First-principles data

Q: What does RPBE give for a Sc2SbTe(10-14) slab (space group R-3m, rhombohedral)?
A: The DFT-RPBE adsorption energy E_ads of N is 0.12 eV.

Task: estimate the r2SCAN result for the (001) face of sodium manganese nitride (NaMn2N3) (space group Cmc2_1, orthorhombic) (remark: on the N side of (001), O next to Na, H to N).
Answer: dissociative adsorption barrier of gas-phase H2O (r2SCAN) 0.54 eV

Q: What does r2SCAN+rVV10 give for the (010) face of Cs-Pb-Bi compound Cs2PbBi2 (space group Ibam, orthorhombic)?
A: The γ_surf is 0.16 J/m2.

Task: estimate the r2SCAN+rVV10 result for a V_{In}^0 center in rubidium indium oxide (RbInO) (space group C2/m, monoclinic).
Answer: ΔM_tot per vacancy 1 Bohr magnetons

Task: estimate the r2SCAN+U+rVV10 result for barium lead manganese iodide (Ba16PbMn7I48) (space group P-1, triclinic) (remark: the magnetic order is undecided).
Answer: maximum on-site magnetic moment 4.61 Bohr magnetons, magnetisation μ0M 0.02 T and energy change from FM to the most stable non-FM ordering -1 meV per magnetic atom

Task: estimate the r2SCAN result for Y2ZnSi3 (space group Fddd).
Answer: atomic volume 19.0 Å^3/atom

Task: estimate the G0W0 from r2SCAN result for α-AgGaO2 (space group R-3m, rhombohedral) (start: r²SCAN).
Answer: min. Eg^dir (G0W0, r2SCAN start) 3.66 eV and minimum direct gap minus fundamental gap from G0W0 on top of r2SCAN 1.51 eV
As measured, AgGaO2 (Pna21) has a band gap of 2.2 eV (powder).

Task: estimate the r2SCAN+rVV10 result for an Ag2HgGeSe4(001) slab (space group I-4, tetragonal) (remark: may be polar).
Answer: γ_surf 0.43 J/m2

Q: What does r2SCAN+U, Reuss's bound at 300 K give for Mg2MoO4 (space group Pbca)?
A: The r2SCAN+U Reuss bulk modulus BR at room temperature is 161.3 GPa.

Task: estimate the r2SCAN+U result for sodium manganese tin oxide (Na2MnSnO4) (space group P2/c, monoclinic).
Answer: atomic volume 11.9 Å^3/atom

Q: What does HSE06 give for Cd3Zn2Se4S (space group Imm2, orthorhombic)?
A: The calculated energy band gap is 1.89 eV.

Q: What does r2SCAN give for Mg3Al4Rh(HPO4)4(PO4)4·8H2O (space group P1, triclinic)?
A: The atomic volume is 10.0 Å^3/atom.

Q: What does r2SCAN+D4 give for GeSiTe3 (space group P-31m, trigonal)?
A: The ΔEf is -0.06 eV/atom.

Task: estimate the RPBE result for the (10-10) face of Ir-Al compound IrAl3 (space group P6_3/mmc, hexagonal).
Answer: ΔE_ads of undissociated H2O at the RPBE level -0.43 eV

Q: What does r2SCAN+rVV10 give for V3Te4Se2 (space group C2/m, monoclinic)?
A: The atomic volume is 24.4 Å^3/atom.

Q: What does the study of a defect (r2SCAN, along one configuration coordinate) give for a Ga_{P} center in magnesium phosphide (MgP2) (space group Pna2_1, orthorhombic)?
A: The FWHM of the defect emission band at room temperature is 0.28 eV and the Huang-Rhys factor of the defect is 9.5.

Task: estimate the r2SCAN result for magnesium zinc sulfide (Mg3ZnS4) (space group Pm-3m, cubic).
Answer: atomic volume 17.3 Å^3/atom

Q: What does HSE06 give for GeSb2Se4 (space group R3m)?
A: The calculated minimum direct band gap is 0.31 eV and the calculated band gap with SOC is 0.00 eV.

Task: estimate the r2SCAN result for tantalum oxide (Ta3O8) (space group Pmma, orthorhombic).
Answer: ΔEf -2.86 eV/atom

Task: estimate the r2SCAN result for Mg2Ir5GeB2 (space group P4/mbm, tetragonal).
Answer: K0 245 GPa

Task: estimate the r2SCAN result for the Ta-Nb-Ga compound TaNb4Ga3 (space group I4/mcm, tetragonal).
Answer: ΔEf -0.40 eV/atom

Task: estimate the r2SCAN result for La3Cu3Sb4 (space group I-43d).
Answer: magnetization M 0.00 Bohr magnetons per atom

Q: What does r2SCAN give for lithium chromium niobium oxide (Li24CrNb7O32) (space group Cm, monoclinic) (remark: the magnetic order is undecided)?
A: The magnetization M is 0.02 Bohr magnetons per atom.

Task: estimate the r2SCAN result for LaRuSiN (space group P4/nmm).
Answer: ΔEf -0.75 eV/atom

Task: estimate the r2SCAN result for the Lu-Cu-Ga compound LuCuGa2 (space group Cmcm, orthorhombic).
Answer: crystallographic density Dx 9.33 g/cm³, ΔE vs. competing phases 4 meV/atom, cohesive energy (E_coh) 3.99 eV/atom and electronic density of states at the Fermi level N(EF) 0.35 per eV per atom

Task: estimate the HSE06 result for defect chalcopyrite CdGa2Te4.
Answer: calculated energy band gap 2.02 eV

Q: What does HSE06 give for FeSi31B16P16 (space group C2, monoclinic)?
A: The calculated energy band gap is 1.16 eV.

Q: What does r2SCAN+rVV10 give for CaB2C4 (space group Amm2)?
A: The magnetization M is 0.00 Bohr magnetons per atom.

Q: What does an optimally tuned hybrid (PBE-based, with a spin-orbit correction) give for CuAlSiSe4 (space group I-4, tetragonal)?
A: The calculated Eg^dir − Eg (optimally tuned hybrid) is 0.00 eV.

Task: estimate the QSGW result for sulvanite-type Cu3NbTe4.
Answer: minimum direct band gap (QSGW) 2.24 eV

Q: What does PBEsol give for a beta-Nb2N(10-11) slab?
A: The γ_surf is 2.95 J/m2.

Q: What does r2SCAN give for titanium iron phosphide (Ti3Fe5P4) (space group Pm, monoclinic)?
A: The magnetization M is 0.00 Bohr magnetons per atom.